Calculated properties

Crystal, Space group, Case, Theory, Remark, E_f [eV per atom], lab value
tetragonal Pb2BiNaO6, "P4mm, #99", -, BLYP, doubtful: it includes the strain energy of another functional's geometry, -0.91, -
orthorhombic NiRu3Zr2Si2Ge, "Amm2, #38", -, SCAN, doubtful: it includes the strain energy of another functional's geometry, -0.67, -
cubic GaCsCl3, "Pm-3m, #221", relaxed from Pm-3m, r²SCAN+D3(BJ), doubtful: it includes the strain energy of another functional's geometry, -1.66, -
Hf4NiSb, P4/mcc, -, BEEF-vdW, -, -0.31, -
orthorhombic SnHfSe4, "Imm2, #44", -, rev-vdW-DF2, -, -0.80, -
tetragonal ScHf3As2, "P-4m2, #115", -, RPA@r²SCAN, -, -0.71, -
CsCl-type LaSb, -, -, MS-PBEl, -, -1.05, "LaSb (Fm-3m): formation enthalpy -261.1 kJ/mol (300 K, direct-reaction isoperibol calorimetry)"
triclinic Pt2Ta3ZrGe4, "P1, #1", "P1 ordering, 50% unlike pairs", PET-OMAD-S (machine-learned potential), -, -0.48, -
PbHgSe2, Pmc21, -, MACE-MPA-0 (machine-learned potential), -, -0.31, -
HfPt2Se4Te2, Cm, -, MACE-MPA-0 (machine-learned potential), doubtful: it includes the strain energy of another functional's geometry, -0.60, -
tetragonal Nb2TiSi2, "P4/mbm, #127", -, RPA@r²SCAN, -, -0.75, -
orthorhombic SnAg2MgTe4, "Ama2, #40", -, r2SCAN, -, -0.38, -
TaSnS4, P-6m2, -, rev-vdW-DF2, -, -0.67, -
tetragonal SnTiO4, "I-4m2, #119", -, HSE06, doubtful: it includes the strain energy of another functional's geometry, -2.42, -
Zr2TaCu3, P4/mmm, -, r²SCAN+rVV10, "doubtful: the cells may be in different spin or electronic states, so their differences needn't come from the stated change", 0.01, -
Sr2NiAg, P63/mmc, -, HSE06, -, -0.05, -
tetragonal Al5Cu3PtIr, "P4mm, #99", -, BEEF-vdW, -, -0.46, -
tetragonal AlGaMn, "P4_2/mmc, #131", -, AM05, -, -0.18, -
cubic TlAuPdZr, "F-43m, #216", -, HSE06, -, -0.50, -
monoclinic NiFeZr4As2, "Pm, #6", -, MS2, doubtful: it includes the strain energy of another functional's geometry, -0.82, -
trigonal Bi2Zn2TlK, "P-3m1, #164", -, PBEsol, -, -0.07, -
AsSbSeTe2, R3m, -, HSE06+D3(BJ), doubtful: it includes the strain energy of another functional's geometry, -0.06, -
rhombohedral VFeSc2O6, "R3, #146", -, r2SCAN, -, -2.94, -
trigonal HgCd2MgTe4, "P3m1, #156", "P3m1 ordering, 30% unlike pairs", PBEsol, -, -0.43, -
Ti2Se3Te, P3m1, -, rev-vdW-DF2, -, -0.92, -
orthorhombic SnSi5C2, "Pmm2, #25", -, LDA, doubtful: it includes the strain energy of another functional's geometry, 0.45, -
B2 ZrCu, -, -, AM05, doubtful: it includes the strain energy of another functional's geometry, -0.11, -
rhombohedral ZnMo2C, "R-3m, #166", -, TM, -, 0.00, -
tetragonal NbTiBa2O6, "P4/mmm, #123", -, r2SCAN, -, -3.33, -
orthorhombic Cs4Ag2AsBi, "Amm2, #38", -, MACE-MPA-0+D3(BJ) (machine-learned potential), -, -0.30, -
Fe7Pt, Pmmm, -, PBEsol, -, 0.00, -
tetragonal Ni9Co2Mn, "P4/mmm, #123", -, TM, doubtful: it includes the strain energy of another functional's geometry, -0.04, -